Simulation summary

Q: What does revPBE give for tetragonal hafnia?
A: The theoretical smallest valence-to-conduction band gap at the same k-point is 4.783 eV.
When HfO2 (monoclinic, P21/c) is measured, the smallest direct gap is 5.61 eV (powder, 300 K, diffuse reflectance).

Task: estimate the HSE06@PBE result for AlPO4 (aluminium phosphate) (space group P21, no. 4) ((010) plane strained biaxially by +3%, remaining dimensions unchanged).
Answer: theoretical smallest valence-to-conduction band gap at the same k-point 7.153 eV

Task: estimate the PBE0 result for 2H-tin disulfide (space group P-3m1, no. 164).
Answer: theoretical smallest valence-to-conduction band gap at the same k-point 3.196 eV
In the lab, it shows a smallest direct gap of 2.88 eV (CdI2 type (C6), direct transition, optical absorption).

Task: estimate the GW (G0W0 from PBE) result for AlB3N4 (space group P-6m2, no. 187).
Answer: theoretical smallest valence-to-conduction band gap at the same k-point 4.792 eV